Relaxed structures from a DFT study of B on Mo's site in MoTe2 (P63/mmc)

They can include metastable forms and reference structures, such as a clean host or a free molecule. Learned potentials proposed many of the starting structures, and made any amorphous part.

A periodic cell (BMo37Te76, charge -3), relaxed in r2SCAN+rVV10 with forces of up to 0.19 eV/Å left:
114
Lattice="-12.3977 -9.2029 0 -14.1688 6.1353 0 -7.0844 0 -14.1809" pbc="T T T"
Te -17.638 -8.238 -12.521
Te -15.976 -5.102 -12.46
Te -28.296 -2.08 -12.476
Te -17.709 -2.001 -12.456
Te -17.676 4.051 -12.484
Te -26.537 -5.136 -12.408
Te -22.983 -5.137 -12.389
Te -19.475 -5.03 -12.436
Te -24.768 -2.071 -12.425
Te -21.248 -2.025 -12.43
Te -14.165 -2.044 -12.414
Te -10.617 -2.028 -12.442
Te -26.574 1 -12.434
Te -23.037 1.027 -12.436
Te -19.474 1.04 -12.427
Te -15.926 1.025 -12.44
Te -12.354 1.012 -12.399
Te -21.284 4.061 -12.444
Te -21.028 -8.018 -12.14
Mo -15.887 -7.173 -10.718
Mo -28.35 -4.109 -10.652
Mo -14.19 -4.118 -10.656
Mo -17.68 -4 -10.658
B -7.027 0.444 -10.71
Mo -19.417 5.045 -10.698
Mo -24.766 -4.104 -10.616
Mo -21.289 -4.012 -10.61
Mo -26.558 -1.066 -10.646
Mo -8.904 -1.077 -10.583
Mo -23.025 -0.995 -10.631
Mo -19.471 -0.998 -10.636
Mo -15.952 -0.993 -10.635
Mo -12.375 -1.043 -10.616
Mo -24.812 2.049 -10.643
Mo -21.26 2.037 -10.637
Mo -14.173 2.01 -10.623
Mo -17.685 2.056 -10.634
Mo -10.664 2.042 -10.545
Te -17.959 -8.019 -9.14
Te -15.981 -5.142 -8.886
Te -12.418 -5.14 -8.865
Te -28.369 -2.059 -8.862
Te -14.185 -2.073 -8.858
Te -14.168 4.08 -8.853
Te -22.99 -5.095 -8.801
Te -19.485 -5.03 -8.835
Te -10.646 -2.086 -8.797
Te -24.79 -2.05 -8.836
Te -21.248 -1.999 -8.825
Te -17.714 -2.025 -8.827
Te -23.039 1.037 -8.838
Te -19.472 1.042 -8.844
Te -15.944 1.024 -8.822
Te -12.427 0.991 -8.795
Te -21.216 4.071 -8.838
Te -17.714 4.11 -8.827
Te -8.948 0.95 -8.72
Te -19.479 -7.157 -5.35
Te -15.947 -7.16 -5.35
Te -21.252 -4.088 -5.353
Te -17.71 -4.092 -5.358
Te -12.394 -7.153 -5.342
Te -24.796 -4.088 -5.344
Te -14.169 -4.094 -5.346
Te -10.629 -4.095 -5.34
Te -23.025 -1.022 -5.338
Te -19.482 -1.023 -5.344
Te -15.936 -1.024 -5.342
Te -12.396 -1.03 -5.341
Te -8.85 -1.029 -5.349
Te -5.314 -1.014 -5.348
Te -21.255 2.044 -5.34
Te -17.715 2.047 -5.342
Te -14.171 2.048 -5.343
Te -10.626 2.045 -5.349
Te -15.94 5.115 -5.348
Mo -14.171 -8.178 -3.552
Mo -19.478 -5.11 -3.553
Mo -8.855 1.018 -3.552
Mo -23.025 -5.112 -3.544
Mo -15.94 -5.115 -3.547
Mo -12.4 -5.108 -3.537
Mo -8.858 -5.112 -3.541
Mo -17.709 -2.051 -3.548
Mo -14.169 -2.052 -3.542
Mo -24.795 -2.047 -3.54
Mo -21.253 -2.046 -3.544
Mo -10.621 -2.05 -3.543
Mo -7.079 -2.046 -3.542
Mo -19.482 1.023 -3.542
Mo -15.941 1.023 -3.545
Mo -12.398 1.021 -3.549
Mo -5.312 1.024 -3.541
Mo -17.711 4.096 -3.545
Mo -14.171 4.092 -3.545
Te -10.625 2.04 -1.753
Te -15.934 -7.16 -1.743
Te -12.403 -7.157 -1.743
Te -24.797 -4.093 -1.742
Te -21.248 -4.094 -1.749
Te -17.708 -4.093 -1.746
Te -14.172 -4.093 -1.733
Te -10.63 -4.09 -1.732
Te -7.084 -4.091 -1.74
Te -23.025 -1.024 -1.74
Te -19.479 -1.025 -1.748
Te -15.942 -1.024 -1.748
Te -12.396 -1.023 -1.746
Te -8.851 -1.023 -1.746
Te -5.311 -1.019 -1.743
Te -17.711 2.049 -1.746
Te -14.168 2.045 -1.747
Te -7.086 2.048 -1.75
Te -15.939 5.122 -1.744

A periodic cell (BMo37Te76, charge -2, net moment 1 μB), relaxed in r2SCAN+rVV10 with forces of up to 0.19 eV/Å left:
114
Lattice="-12.3977 -9.2029 0 -14.1688 6.1353 0 -7.0844 0 -14.1809" pbc="T T T"
Te -17.633 -8.275 -12.529
Te -15.978 -5.101 -12.458
Te -28.297 -2.089 -12.483
Te -17.695 -1.99 -12.456
Te -21.279 4.03 -12.461
Te -17.672 4.036 -12.484
Te -26.534 -5.138 -12.405
Te -22.975 -5.138 -12.378
Te -19.474 -5.039 -12.41
Te -24.773 -2.071 -12.425
Te -21.254 -2.014 -12.434
Te -14.156 -2.044 -12.418
Te -10.61 -2.041 -12.438
Te -26.577 0.996 -12.436
Te -23.038 1.018 -12.439
Te -19.465 1.027 -12.422
Te -15.911 1.023 -12.44
Te -12.344 1.009 -12.398
Te -21.028 -8.054 -12.156
Mo -15.89 -7.186 -10.723
Mo -28.356 -4.112 -10.651
Mo -14.187 -4.113 -10.656
Mo -17.707 -3.992 -10.653
B -7.006 0.467 -10.747
Mo -19.432 5.013 -10.701
Mo -24.764 -4.098 -10.612
Mo -21.256 -4.005 -10.609
Mo -26.567 -1.066 -10.646
Mo -8.874 -1.098 -10.589
Mo -23.03 -0.998 -10.629
Mo -19.468 -1.011 -10.633
Mo -15.935 -0.993 -10.633
Mo -12.368 -1.046 -10.615
Mo -24.811 2.035 -10.644
Mo -21.26 2.026 -10.638
Mo -17.673 2.046 -10.632
Mo -14.159 2.009 -10.621
Mo -10.651 2.034 -10.538
Te -17.977 -8.049 -9.144
Te -15.985 -5.145 -8.892
Te -12.422 -5.143 -8.862
Te -28.376 -2.065 -8.859
Te -14.175 -2.076 -8.852
Te -14.165 4.08 -8.851
Te -22.983 -5.094 -8.799
Te -19.477 -5.034 -8.849
Te -10.635 -2.096 -8.805
Te -24.797 -2.047 -8.832
Te -21.254 -1.99 -8.816
Te -17.699 -2.013 -8.819
Te -23.04 1.031 -8.834
Te -19.466 1.031 -8.847
Te -15.929 1.023 -8.817
Te -12.418 0.985 -8.789
Te -21.213 4.047 -8.828
Te -17.715 4.098 -8.828
Te -8.953 0.915 -8.706
Te -19.479 -7.156 -5.343
Te -15.948 -7.161 -5.344
Te -12.396 -7.155 -5.336
Te -24.796 -4.089 -5.337
Te -21.252 -4.088 -5.345
Te -17.71 -4.092 -5.349
Te -14.169 -4.094 -5.339
Te -10.628 -4.093 -5.333
Te -23.026 -1.021 -5.332
Te -19.483 -1.024 -5.337
Te -15.936 -1.024 -5.337
Te -12.395 -1.029 -5.336
Te -8.849 -1.029 -5.339
Te -5.314 -1.015 -5.339
Te -21.255 2.044 -5.333
Te -17.715 2.046 -5.335
Te -14.17 2.047 -5.338
Te -10.625 2.045 -5.344
Te -15.942 5.114 -5.341
Mo -14.172 -8.179 -3.546
Mo -23.023 -5.113 -3.54
Mo -19.479 -5.11 -3.546
Mo -15.939 -5.116 -3.542
Mo -12.4 -5.109 -3.533
Mo -8.859 -5.112 -3.534
Mo -17.709 -2.05 -3.542
Mo -14.169 -2.051 -3.538
Mo -24.796 -2.047 -3.535
Mo -21.254 -2.047 -3.537
Mo -10.622 -2.049 -3.537
Mo -7.079 -2.046 -3.535
Mo -19.483 1.021 -3.537
Mo -15.941 1.022 -3.54
Mo -12.398 1.021 -3.544
Mo -8.854 1.02 -3.546
Mo -5.312 1.024 -3.534
Mo -17.712 4.094 -3.539
Mo -14.172 4.091 -3.541
Te -15.935 -7.16 -1.738
Te -12.403 -7.157 -1.74
Te -24.797 -4.095 -1.741
Te -21.249 -4.094 -1.743
Te -17.708 -4.094 -1.743
Te -14.172 -4.092 -1.732
Te -10.631 -4.089 -1.729
Te -7.084 -4.091 -1.736
Te -23.027 -1.024 -1.736
Te -19.479 -1.026 -1.743
Te -15.941 -1.025 -1.744
Te -12.396 -1.023 -1.743
Te -8.851 -1.021 -1.742
Te -5.311 -1.019 -1.737
Te -17.711 2.047 -1.742
Te -14.168 2.044 -1.744
Te -10.625 2.041 -1.748
Te -7.086 2.048 -1.744
Te -15.94 5.12 -1.741

A periodic cell (BMo37Te76, charge +1), relaxed in r2SCAN+rVV10:
114
Lattice="-12.3977 -9.2029 0 -14.1688 6.1353 0 -7.0844 0 -14.1809" pbc="T T T"
Te -17.521 -8.218 -12.569
Te -15.917 -5.058 -12.495
Te -10.679 -2.083 -12.507
Te -23.018 0.999 -12.456
Te -19.464 0.989 -12.452
Te -15.939 1.023 -12.474
Te -12.413 1.044 -12.471
Te -9.004 0.972 -12.484
Te -21.258 4.091 -12.525
Te -17.646 4.061 -12.515
Te -26.552 -5.083 -12.437
Te -23.003 -5.117 -12.398
Te -21.218 -2.117 -12.4
Te -17.706 -2.116 -12.418
Te -28.317 -1.99 -12.447
Te -24.772 -2.048 -12.433
Te -14.163 -2.024 -12.443
Te -26.56 1.026 -12.446
Te -19.51 -5.644 -12.039
Mo -19.43 5.12 -10.79
Mo -28.36 -4.056 -10.671
Mo -15.932 -0.991 -10.653
Mo -12.378 -1 -10.664
Mo -8.927 -1.05 -10.739
Mo -24.788 2.055 -10.66
Mo -21.245 2.057 -10.696
Mo -17.692 2.056 -10.67
Mo -14.197 2.054 -10.655
Mo -15.9 -7.013 -10.65
Mo -24.773 -4.082 -10.62
Mo -14.165 -4.077 -10.642
Mo -19.451 -1.065 -10.632
Mo -26.539 -1.013 -10.638
Mo -23 -1.029 -10.634
Mo -10.746 2.063 -10.58
Mo -21.283 -4.105 -10.541
Mo -17.57 -4.118 -10.55
B -18.286 -6.244 -10.252
Te -17.885 -8.094 -9.059
Te -8.871 1.068 -9.023
Te -21.244 4.152 -8.96
Te -28.358 -2.014 -8.856
Te -14.153 -2.015 -8.864
Te -10.62 -2.037 -8.855
Te -19.476 1.04 -8.881
Te -22.997 1.05 -8.869
Te -17.737 4.135 -8.891
Te -14.201 4.115 -8.863
Te -23.05 -5.105 -8.766
Te -12.365 -5.098 -8.85
Te -24.781 -2.029 -8.831
Te -21.238 -2.007 -8.802
Te -17.653 -2.016 -8.816
Te -15.957 1.049 -8.848
Te -12.488 1.018 -8.822
Te -15.817 -5.068 -8.729
Te -19.434 -4.981 -8.681
Te -19.486 -7.163 -5.357
Te -15.946 -7.159 -5.363
Te -12.399 -7.163 -5.367
Te -24.8 -4.092 -5.357
Te -21.251 -4.092 -5.357
Te -17.702 -4.087 -5.351
Te -14.166 -4.088 -5.356
Te -10.626 -4.088 -5.374
Te -23.023 -1.02 -5.366
Te -19.473 -1.023 -5.363
Te -15.937 -1.023 -5.354
Te -12.402 -1.021 -5.36
Te -8.856 -1.015 -5.371
Te -5.313 -1.015 -5.366
Te -21.25 2.05 -5.375
Te -17.711 2.047 -5.365
Te -14.173 2.048 -5.356
Te -10.626 2.033 -5.365
Te -15.944 5.112 -5.361
Mo -14.173 -8.181 -3.566
Mo -23.025 -5.119 -3.568
Mo -19.476 -5.113 -3.563
Mo -15.933 -5.112 -3.562
Mo -12.394 -5.118 -3.574
Mo -8.855 -5.104 -3.577
Mo -24.793 -2.043 -3.565
Mo -21.251 -2.04 -3.57
Mo -17.707 -2.043 -3.557
Mo -14.166 -2.047 -3.559
Mo -10.626 -2.047 -3.572
Mo -7.087 -2.041 -3.575
Mo -19.484 1.024 -3.571
Mo -15.941 1.022 -3.561
Mo -12.4 1.02 -3.564
Mo -8.858 1.018 -3.562
Mo -5.317 1.025 -3.562
Mo -17.716 4.092 -3.567
Mo -14.173 4.091 -3.56
Te -15.94 -7.155 -1.769
Te -12.399 -7.161 -1.771
Te -24.79 -4.089 -1.767
Te -21.251 -4.087 -1.772
Te -17.704 -4.091 -1.76
Te -14.157 -4.1 -1.766
Te -10.629 -4.096 -1.775
Te -7.087 -4.085 -1.78
Te -23.022 -1.01 -1.778
Te -19.483 -1.02 -1.77
Te -15.935 -1.023 -1.761
Te -12.393 -1.027 -1.766
Te -8.858 -1.03 -1.771
Te -5.32 -1.023 -1.772
Te -17.716 2.044 -1.773
Te -14.169 2.044 -1.765
Te -10.629 2.04 -1.77
Te -7.089 2.047 -1.765
Te -15.947 5.113 -1.766

A periodic cell (BMo17Te36, charge +1), relaxed in r2SCAN+rVV10 with forces of up to 0.16 eV/Å left:
54
Lattice="10.6266 0 0 5.3133 9.2029 0 0 0 14.1809" pbc="T T T"
Te 1.863 0.91 1.633
Te 5.379 1.017 1.707
Te 3.54 4.107 1.702
Te 5.31 7.055 1.651
Te 8.874 7.129 1.717
Te 12.444 7.292 1.761
Te 7.152 4.052 1.889
Te 10.639 4.144 1.877
Te 9.07 1.219 1.995
B 10.839 0.575 3.227
Mo 3.58 2.056 3.459
Mo 12.417 5.202 3.488
Mo 7.008 8.079 3.489
Mo 5.283 5.103 3.556
Mo 8.876 5.233 3.65
Mo 14.307 8.13 3.553
Mo 10.57 8.24 3.554
Mo 7.008 1.939 3.668
Te 1.428 1.233 4.997
Te 3.487 4.077 5.298
Te 12.393 7.196 5.346
Te 5.161 1.023 5.401
Te 7.093 4.086 5.377
Te 10.604 4.258 5.378
Te 5.333 7.093 5.407
Te 8.794 7.291 5.387
Te 8.725 0.939 5.455
Te 7.082 2.052 8.842
Te 10.628 2.065 8.844
Te 8.855 5.133 8.841
Te 12.401 5.129 8.849
Te 14.175 8.192 8.848
Te 3.529 2.061 8.86
Te 5.307 5.118 8.852
Te 7.075 8.203 8.851
Te 10.626 8.198 8.854
Mo 5.316 1.046 10.645
Mo 8.862 1.044 10.635
Mo 7.094 4.104 10.635
Mo 10.631 4.117 10.637
Mo 5.318 7.172 10.644
Mo 8.856 7.176 10.64
Mo 12.405 7.175 10.643
Mo 1.764 1.041 10.652
Mo 3.54 4.109 10.654
Te 3.536 2.056 12.443
Te 7.09 2.058 12.433
Te 10.617 2.069 12.433
Te 5.32 5.118 12.432
Te 8.856 5.126 12.432
Te 12.387 5.132 12.445
Te 7.081 8.188 12.436
Te 10.627 8.194 12.432
Te 14.171 8.198 12.434

A periodic cell (BMo37Te76, charge +1), relaxed in r2SCAN+rVV10:
114
Lattice="-12.3977 -9.2029 0 -14.1688 6.1353 0 -7.0844 0 -14.1809" pbc="T T T"
Te -17.631 -8.29 -12.573
Te -15.934 -5.086 -12.51
Te -28.324 -2.065 -12.481
Te -17.683 -1.958 -12.457
Te -26.566 1.016 -12.453
Te -21.281 3.982 -12.542
Te -17.716 4.034 -12.461
Te -26.563 -5.111 -12.4
Te -24.797 -2.069 -12.415
Te -21.258 -2.04 -12.423
Te -14.14 -2.02 -12.425
Te -10.596 -2.012 -12.416
Te -23.036 1.001 -12.432
Te -19.473 1.009 -12.424
Te -15.918 1.032 -12.427
Te -12.347 1.042 -12.392
Te -22.99 -5.135 -12.311
Te -19.454 -5.092 -12.293
Te -21.079 -8.029 -12.208
B -6.903 0.558 -10.984
Mo -15.938 -7.124 -10.735
Mo -14.178 -4.093 -10.665
Mo -17.672 -3.997 -10.704
Mo -19.572 5.004 -10.72
Mo -28.391 -4.084 -10.645
Mo -24.804 -4.089 -10.585
Mo -8.748 -1.1 -10.622
Mo -26.59 -1.029 -10.645
Mo -23.033 -1.022 -10.624
Mo -19.482 -1.024 -10.621
Mo -15.921 -1.005 -10.626
Mo -12.378 -1.003 -10.609
Mo -24.808 2.032 -10.645
Mo -21.251 2.042 -10.639
Mo -17.702 2.031 -10.624
Mo -14.171 2.038 -10.61
Mo -21.252 -4.001 -10.536
Mo -10.656 2.009 -10.484
Te -18.124 -7.915 -9.21
Te -15.969 -5.118 -8.895
Te -12.418 -5.114 -8.85
Te -28.424 -2.024 -8.87
Te -17.775 4.123 -8.857
Te -23.031 -5.093 -8.753
Te -19.48 -4.966 -8.807
Te -14.162 -2.067 -8.84
Te -10.6 -2.071 -8.835
Te -24.825 -2.026 -8.823
Te -21.267 -1.957 -8.782
Te -17.7 -2.032 -8.819
Te -23.038 1.029 -8.839
Te -19.477 1.021 -8.832
Te -15.945 1.024 -8.812
Te -12.462 0.998 -8.761
Te -21.226 4.047 -8.782
Te -14.218 4.101 -8.827
Te -8.987 0.897 -8.703
Te -19.478 -7.155 -5.339
Te -15.95 -7.158 -5.344
Te -12.4 -7.156 -5.345
Te -24.8 -4.089 -5.343
Te -21.248 -4.086 -5.343
Te -17.708 -4.093 -5.336
Te -14.172 -4.093 -5.339
Te -10.625 -4.088 -5.334
Te -23.025 -1.016 -5.33
Te -19.478 -1.021 -5.333
Te -15.938 -1.026 -5.336
Te -12.395 -1.029 -5.335
Te -8.847 -1.028 -5.333
Te -5.314 -1.013 -5.338
Te -21.254 2.045 -5.328
Te -17.715 2.048 -5.339
Te -14.173 2.045 -5.339
Te -10.625 2.04 -5.344
Te -15.944 5.116 -5.348
Mo -14.172 -8.177 -3.552
Mo -23.024 -5.114 -3.551
Mo -19.479 -5.111 -3.542
Mo -15.937 -5.118 -3.54
Mo -12.399 -5.111 -3.546
Mo -8.86 -5.108 -3.531
Mo -14.169 -2.05 -3.539
Mo -24.8 -2.045 -3.544
Mo -21.253 -2.045 -3.54
Mo -17.707 -2.049 -3.54
Mo -10.622 -2.045 -3.537
Mo -7.076 -2.042 -3.536
Mo -19.479 1.024 -3.537
Mo -15.943 1.022 -3.544
Mo -12.397 1.022 -3.546
Mo -8.851 1.021 -3.546
Mo -5.313 1.027 -3.535
Mo -17.71 4.096 -3.545
Mo -14.175 4.092 -3.549
Te -12.404 -7.157 -1.754
Te -24.797 -4.097 -1.756
Te -14.17 2.044 -1.754
Te -10.624 2.044 -1.754
Te -15.934 -7.16 -1.742
Te -21.255 -4.094 -1.749
Te -17.706 -4.095 -1.742
Te -14.165 -4.097 -1.741
Te -10.638 -4.088 -1.737
Te -7.08 -4.089 -1.742
Te -23.027 -1.026 -1.747
Te -19.479 -1.025 -1.745
Te -15.94 -1.023 -1.744
Te -12.396 -1.021 -1.748
Te -8.848 -1.019 -1.744
Te -5.305 -1.018 -1.74
Te -7.085 2.048 -1.742
Te -17.708 2.051 -1.745
Te -15.939 5.12 -1.749

A periodic cell (BMo17Te36, net moment 1 μB), relaxed in r2SCAN+rVV10 with forces of up to 0.20 eV/Å left:
54
Lattice="10.6266 0 0 5.3133 9.2029 0 0 0 14.1809" pbc="T T T"
Te 1.824 0.935 1.644
Te 5.282 0.987 1.636
Te 7.104 4.101 1.732
Te 5.308 7.127 1.674
Te 12.329 7.106 1.653
Te 3.535 4.117 1.823
Te 8.913 7.089 1.76
Te 10.626 3.832 1.98
Te 8.85 0.992 2.057
Mo 3.573 1.941 3.499
Mo 6.831 2.111 3.54
Mo 5.402 5.16 3.542
Mo 14.103 7.929 3.52
Mo 7.068 8.143 3.458
Mo 10.676 8.216 3.539
Mo 8.822 5.101 3.618
Mo 12.333 5.243 3.596
B 11.989 2.94 3.664
Te 8.863 1.052 4.942
Te 1.545 1.113 5.124
Te 3.564 4.096 5.269
Te 5.328 7.171 5.344
Te 8.836 7.224 5.321
Te 5.227 1.003 5.418
Te 7.063 4.09 5.402
Te 10.621 4.162 5.422
Te 12.359 7.2 5.442
Te 3.507 2.029 8.838
Te 7.062 2.024 8.835
Te 10.595 2.02 8.838
Te 5.284 5.098 8.841
Te 8.829 5.097 8.833
Te 12.378 5.093 8.833
Te 7.055 8.169 8.84
Te 10.599 8.166 8.848
Te 14.146 8.17 8.836
Mo 1.747 1.01 10.641
Mo 5.289 1.019 10.634
Mo 8.831 1.008 10.634
Mo 3.517 4.076 10.632
Mo 7.067 4.075 10.63
Mo 10.607 4.075 10.624
Mo 5.29 7.149 10.635
Mo 8.828 7.139 10.63
Mo 12.382 7.14 10.632
Te 3.513 2.035 12.433
Te 7.064 2.028 12.43
Te 10.593 2.028 12.43
Te 5.287 5.092 12.424
Te 8.836 5.088 12.425
Te 12.368 5.089 12.428
Te 7.061 8.157 12.43
Te 10.6 8.16 12.416
Te 14.141 8.168 12.431

A periodic cell (BMo17Te36, charge -3), relaxed in r2SCAN+rVV10 with forces of up to 0.18 eV/Å left:
54
Lattice="10.6266 0 0 5.3133 9.2029 0 0 0 14.1809" pbc="T T T"
Te 8.701 0.959 1.556
Te 5.256 1.027 1.685
Te 12.344 7.157 1.694
Te 7.074 4.181 1.768
Te 5.357 7.139 1.766
Te 8.867 7.198 1.802
Te 3.457 4.074 1.907
Te 1.67 1.029 1.977
Te 10.561 4.048 1.981
B 10.343 1.919 2.733
Mo 6.976 2.099 3.458
Mo 14.146 8.102 3.458
Mo 3.657 1.948 3.639
Mo 5.304 5.134 3.59
Mo 8.796 5.217 3.636
Mo 12.338 5.304 3.64
Mo 7.106 8.114 3.63
Mo 10.671 8.243 3.578
Te 9.323 1.317 4.722
Te 3.488 4.09 5.342
Te 1.881 0.979 5.443
Te 5.441 1.045 5.426
Te 7.067 4.094 5.357
Te 10.622 4.249 5.448
Te 5.281 7.175 5.367
Te 8.913 7.228 5.414
Te 12.455 7.309 5.418
Te 3.551 2.043 8.81
Te 7.103 2.043 8.841
Te 10.622 2.039 8.825
Te 5.318 5.113 8.811
Te 8.856 5.105 8.805
Te 12.404 5.109 8.811
Te 7.088 8.168 8.812
Te 10.638 8.182 8.829
Te 14.183 8.188 8.838
Mo 1.788 1.023 10.608
Mo 5.319 1.035 10.627
Mo 8.869 1.026 10.649
Mo 3.552 4.091 10.626
Mo 7.092 4.101 10.626
Mo 10.629 4.1 10.613
Mo 8.864 7.144 10.616
Mo 12.415 7.149 10.623
Mo 5.328 7.152 10.629
Te 3.538 2.041 12.424
Te 10.646 2.049 12.422
Te 7.083 2.051 12.431
Te 5.314 5.107 12.431
Te 8.862 5.109 12.427
Te 12.398 5.103 12.422
Te 7.1 8.181 12.416
Te 10.631 8.173 12.413
Te 14.177 8.166 12.429

A periodic cell (BMo37Te76, charge -2, net moment 1 μB), relaxed in r2SCAN+rVV10 with forces of up to 0.23 eV/Å left:
114
Lattice="-12.3977 -9.2029 0 -14.1688 6.1353 0 -7.0844 0 -14.1809" pbc="T T T"
Te -8.979 1.002 -12.596
Te -28.264 -2.036 -12.458
Te -10.649 -2.022 -12.474
Te -23.019 1.076 -12.452
Te -12.402 1.061 -12.476
Te -21.201 4.13 -12.492
Te -17.645 4.091 -12.457
Te -17.602 -8.198 -12.447
Te -26.529 -5.096 -12.433
Te -15.968 -5.113 -12.376
Te -22.998 -5.036 -12.436
Te -24.754 -2.006 -12.437
Te -21.221 -2.023 -12.447
Te -17.724 -2.041 -12.421
Te -14.179 -2.027 -12.423
Te -26.572 1.05 -12.438
Te -19.458 1.047 -12.42
Te -15.909 1.04 -12.44
Te -19.473 -5.402 -12.116
Mo -12.396 -0.963 -10.661
Mo -8.829 -1.003 -10.748
Mo -24.8 2.08 -10.654
Mo -21.248 2.107 -10.665
Mo -10.662 2.079 -10.685
Mo -19.41 5.085 -10.676
Mo -15.816 -7.2 -10.631
Mo -28.293 -4.068 -10.644
Mo -14.157 -4.07 -10.625
Mo -24.777 -4.046 -10.637
Mo -21.28 -3.96 -10.563
Mo -17.687 -3.989 -10.554
Mo -26.514 -0.998 -10.639
Mo -22.987 -0.961 -10.65
Mo -19.483 -1.001 -10.62
Mo -15.947 -0.988 -10.631
Mo -17.656 2.063 -10.645
Mo -14.139 2.056 -10.637
B -20.729 -6.198 -10.416
Te -8.606 1.174 -9.122
Te -17.628 -8.177 -8.892
Te -14.152 -2.012 -8.853
Te -10.583 -1.966 -8.898
Te -23.013 1.093 -8.861
Te -19.475 1.084 -8.865
Te -21.231 4.17 -8.893
Te -23.06 -5.078 -8.815
Te -15.92 -5.132 -8.833
Te -12.376 -5.08 -8.841
Te -28.253 -2.043 -8.821
Te -24.751 -1.999 -8.847
Te -17.7 -1.957 -8.783
Te -21.263 -1.943 -8.789
Te -15.907 1.052 -8.834
Te -12.348 1.057 -8.836
Te -17.672 4.108 -8.846
Te -14.143 4.107 -8.847
Te -19.492 -4.969 -8.741
Te -15.941 -7.162 -5.356
Te -17.712 -4.09 -5.35
Te -5.315 -1.02 -5.354
Te -19.481 -7.16 -5.348
Te -12.395 -7.162 -5.341
Te -24.794 -4.088 -5.342
Te -21.26 -4.087 -5.342
Te -14.168 -4.092 -5.35
Te -10.626 -4.089 -5.346
Te -23.026 -1.019 -5.336
Te -19.484 -1.02 -5.342
Te -15.935 -1.022 -5.344
Te -12.394 -1.026 -5.346
Te -8.854 -1.019 -5.348
Te -21.257 2.048 -5.343
Te -17.713 2.045 -5.347
Te -14.167 2.048 -5.345
Te -10.619 2.043 -5.348
Te -15.94 5.113 -5.345
Mo -19.482 -5.111 -3.551
Mo -15.939 -5.114 -3.554
Mo -12.398 -5.113 -3.552
Mo -17.71 -2.044 -3.55
Mo -12.395 1.022 -3.551
Mo -5.311 1.023 -3.552
Mo -17.713 4.091 -3.551
Mo -14.174 -8.181 -3.545
Mo -23.027 -5.114 -3.545
Mo -8.859 -5.11 -3.542
Mo -24.792 -2.047 -3.538
Mo -21.256 -2.042 -3.542
Mo -14.166 -2.049 -3.547
Mo -10.625 -2.047 -3.546
Mo -7.086 -2.043 -3.548
Mo -19.484 1.025 -3.546
Mo -15.94 1.023 -3.548
Mo -8.854 1.021 -3.545
Mo -14.166 4.091 -3.548
Te -15.942 -7.153 -1.751
Te -17.708 -4.091 -1.753
Te -15.938 -1.023 -1.752
Te -12.396 -1.023 -1.751
Te -5.313 -1.02 -1.752
Te -17.711 2.047 -1.752
Te -14.166 2.045 -1.751
Te -10.625 2.043 -1.75
Te -7.082 2.047 -1.753
Te -12.399 -7.159 -1.747
Te -24.792 -4.09 -1.739
Te -21.252 -4.091 -1.747
Te -14.165 -4.098 -1.748
Te -10.635 -4.095 -1.743
Te -7.087 -4.09 -1.746
Te -23.025 -1.021 -1.735
Te -19.479 -1.021 -1.75
Te -8.854 -1.024 -1.747
Te -15.941 5.112 -1.748

A periodic cell (BMo17Te36, charge -2, net moment 1 μB), relaxed in r2SCAN+rVV10 with forces of up to 0.12 eV/Å left:
54
Lattice="10.6266 0 0 5.3133 9.2029 0 0 0 14.1809" pbc="T T T"
Te 1.922 0.928 1.636
Te 5.5 1.002 1.646
Te 10.652 4.226 1.627
Te 8.944 7.185 1.646
Te 3.513 4.04 1.732
Te 7.108 4.043 1.724
Te 5.314 7.134 1.72
Te 12.501 7.288 1.661
Te 9.397 1.3 2.367
Mo 3.701 1.878 3.428
Mo 12.357 5.273 3.425
Mo 5.331 5.083 3.487
Mo 8.822 5.187 3.455
Mo 7.14 8.049 3.459
Mo 10.706 8.202 3.494
Mo 7.03 2.045 3.618
Mo 14.195 8.078 3.619
B 10.41 1.882 4.371
Te 1.717 0.971 5.114
Te 10.591 4.02 5.123
Te 3.465 4.013 5.155
Te 7.101 4.123 5.305
Te 5.378 7.084 5.315
Te 8.907 7.158 5.299
Te 5.298 0.978 5.394
Te 12.382 7.119 5.379
Te 8.76 0.926 5.535
Te 3.537 2.044 8.823
Te 7.08 2.055 8.823
Te 10.641 2.055 8.822
Te 5.307 5.108 8.82
Te 8.863 5.117 8.825
Te 12.394 5.109 8.823
Te 7.088 8.184 8.823
Te 10.626 8.183 8.832
Te 14.176 8.172 8.822
Mo 1.779 1.024 10.631
Mo 5.316 1.035 10.623
Mo 8.867 1.03 10.6
Mo 3.543 4.091 10.621
Mo 7.087 4.101 10.619
Mo 10.632 4.099 10.633
Mo 5.322 7.155 10.62
Mo 8.855 7.163 10.625
Mo 12.408 7.159 10.621
Te 3.545 2.046 12.43
Te 7.103 2.047 12.408
Te 10.621 2.042 12.424
Te 5.312 5.11 12.425
Te 8.851 5.114 12.425
Te 12.402 5.117 12.429
Te 7.081 8.178 12.427
Te 10.634 8.184 12.412
Te 14.179 8.195 12.409
